DFT results

compound; space group; case; method; theoretical band-gap energy [eV]; observed
hexagonal boron nitride; -; +1.5% shear strain between [1-100] and [0001]; r²SCAN+rVV10; 4.7; unstrained BN (hexagonal, P63/mmc): band gap = 6.0 eV
AgAlS2; R-3m; -; DD-RSH-CAM; 3.1; AgAlS2 (I-42d): band gap = 3.13 eV (single crystal, room-temperature gap)
Cs₃RbAu₂AsP; Pm, #6; -; DFT-PBEsol; 0.7; -
LiZrPtIn; F4̄3m, #216; +2% biaxial strain in the (001) plane; vdW-DF3-opt2; 1.0; -
TlGaSSe; C2/m, #12; +1.5% uniaxial strain along [100]; DFT (LDA); 0.3; -
Pd₅Mg; P6̄2m, #189; on the lattice of Pd5Zn; DFT-PBEsol; 0.0; -
L12 Ni3Ge; Pm-3m; -0.8% uniaxial strain along [111]; r²SCAN+rVV10; 0.0; -
Ga₂AlN₃; I4̄m2, #119; at 2.5 GPa; DFT-PBEsol; 2.5; Ga2AlN3 (alloy, P63mc): band gap = 4.09 eV (film, photoluminescence peak)